{"compound": "rhombohedral zinc germanate", "lab value": "volume 13.41 Å³/atom (diffraction)", "method": "r²SCAN", "volume per atom [Å^3/atom]": 13.3}